Compound, Space group, Case, measured, Functional, Volume per atom [Å^3/atom]
NaZnHTe, "P2_1/m, #11", -, -, r²SCAN+rVV10, 22.6
ScTi10Pt2B18, "Cmmm, #65", -, -, r2SCAN meta-GGA, 9.6
PaV31C31H, C2/m, -, -, r2SCAN meta-GGA, 9.2
Ca2PbTiSi2O10, "P-1, #2", -, -, r2SCAN meta-GGA, 12.2
NaSbSe2, "P2_1/c, #14", -, -, r²SCAN+rVV10, 26.2
tricopper silicide, "I4/mmm, #139", -, -, r2SCAN meta-GGA, 11.6
WReGa, P4/nmm, -, -, vdW-DF-cx, 14.8
PbHg3In2Te8, "P-4, #81", -, -, r²SCAN+rVV10, 35.1
YMnBi2, "P4/nmm, #129", -, -, r2SCAN meta-GGA, 26.4
Ta14S29, "P1, #1", -, -, r²SCAN+rVV10, 20.1
ordered Cd0.5Zn0.5O, "Pmc2_1, #26", -, -, HSE06 hybrid DFT, 14.0
MgCdZn2Se4, "I-42m, #121", -, -, HSEsol, 24.5
CuTiS2, "R3m, #160", ISPIN = 1, -, r2SCAN meta-GGA, 16.4
CsNaLa2Th5Sb8, P2/m, -, -, r²SCAN+rVV10, 34.4
Ca10As2S7, "P2_1/c, #14", -, -, r²SCANh, 24.6
Li15CuNi4(PO4)8, P1, -, -, r²SCAN+U, 10.7
CaCo7Al16O32, "P-43m, #215", -, -, r²SCAN+U, 9.7
RbIn4As3S2, "P-4m2, #115", -, -, r²SCAN+rVV10, 28.1
yttrium orthoaluminate, "Pbcm, #57", -, YAlO3 (P63/mmc): volume = 12.34 Å³/atom (diffraction), r2SCAN meta-GGA, 10.1
Sr7Ru12O36(O2)2, "P1, #1", -, -, r2SCAN meta-GGA, 14.0
iron vanadate, "P-43m, #215", -, FeVO4 (Cmcm): volume = 11.86 Å³/atom (diffraction), r2SCAN meta-GGA, 11.8
Sc2TiC2, "P-3m1, #164", -, -, r2SCAN meta-GGA, 14.5
Hf4Zr8C8S5, "R3m, #160", -, -, r2SCAN meta-GGA, 15.1
Lu4Pd3, "I4/mmm, #139", -, -, r²SCAN+rVV10, 21.2
MgPt2, Fd-3m, -, -, r2SCAN meta-GGA, 17.2
MgReB4, "Pbam, #55", -, -, r2SCAN meta-GGA, 9.6
Ni5AlSiTe2, I4mm, -, -, r2SCAN meta-GGA, 14.7
Ni28Pt4Ge30BAs, P1, -, -, r2SCAN meta-GGA, 13.6
MnTa3S6, "P6_322, #182", -, -, r²SCAN+rVV10, 18.0
SrLuMgGa2S6F, "P312, #149", -, -, r²SCAN+rVV10, 22.6
CdTe, Pnnm, -, CdTe (F-43m): volume = 34.01 Å³/atom (diffraction), r²SCAN+rVV10, 34.0
ScHf6N9, C2/m, -, -, r2SCAN meta-GGA, 11.8